r2SCAN gives trigonal KNa$_{11}$Rh$_6$F$_{36}$ (P3) a cell volume per atom of 13 Å3/atom.

r2SCAN gives rhombohedral MnGa$_{15}$As$_{15}$Se (R3m) a cell volume per atom of 23 Å3/atom.

r2SCAN predicts that monoclinic LiTiTa$_3$N$_5$ (C2/m) has a cell volume per atom of 10 Å3/atom.

r2SCAN predicts that YSnTe3 (R3m) has a cell volume per atom of 34 Å3/atom.

r2SCAN gives orthorhombic Rb$_2$BrClF$_8$ (Immm) a cell volume per atom of 17 Å3/atom.

r2SCAN predicts that rhombohedral La$_2$(O$_2$)$_3$ (R$\bar{3}$c) has a cell volume per atom of 14 Å3/atom.

r2SCAN gives PdTe2 (Pa-3) a cell volume per atom of 25 Å3/atom. Experimentally, PdTe2 (P-3m1) has a volume of 23.90 Å³/atom (113 K, diffraction).

r2SCAN+U gives rhombohedral MnFeVSb$_2$(PO$_4$)$_6$ (R3) a cell volume per atom of 13 Å3/atom.

HSE06+D3 predicts that MgZnTe2 (I-42d) has a cell volume per atom of 30 Å3/atom.

r2SCAN+rVV10 gives NaCuSnTe2 (Pnma) a cell volume per atom of 26 Å3/atom.

PBEsol gives monoclinic CeZr$_2$CN$_2$ (C2/m) a cell volume per atom of 13 Å3/atom.

r2SCAN+rVV10 gives triclinic LiCa$_2$IBr$_2$ClF (P1) a cell volume per atom of 28 Å3/atom.